DFT results

K2MoO4 (Fd-3m)
functional: AM05
remark: doubtful: it includes the strain energy of another functional's geometry
enthalpy of formation: -2.13 eV atom⁻¹
measured: K2MoO4 (C2/m): formation enthalpy = -1498 kJ/mol (298.15 K)

cubic lead(II) zirconate
functional: r2SCAN
enthalpy of formation: -2.71 eV atom⁻¹

LuO<sub>4</sub>Sb (I4<sub>1</sub>/a)
functional: r2SCAN+D3(BJ)
enthalpy of formation: -2.60 eV atom⁻¹

A-site-ordered perovskite Cu<sub>3</sub>O<sub>12</sub>Sn<sub>4</sub>Sr
functional: LDA
remark: doubtful: it includes the strain energy of another functional's geometry
enthalpy of formation: -1.75 eV atom⁻¹

BiLaNi (P6<sub>3</sub>/mmc)
functional: PET-OMat-S (machine-learned potential)
enthalpy of formation: -0.61 eV atom⁻¹

Ga6AlP6As (R3m)
functional: r2SCAN
enthalpy of formation: -0.54 eV atom⁻¹

GaIn<sub>5</sub>P<sub>3</sub>Sb<sub>3</sub> (P3m1)
functional: r2SCAN
enthalpy of formation: -0.22 eV atom⁻¹

PtRhTa<sub>2</sub> (Cmmm)
functional: HSE06
remark: doubtful: it includes the strain energy of another functional's geometry
enthalpy of formation: -0.70 eV atom⁻¹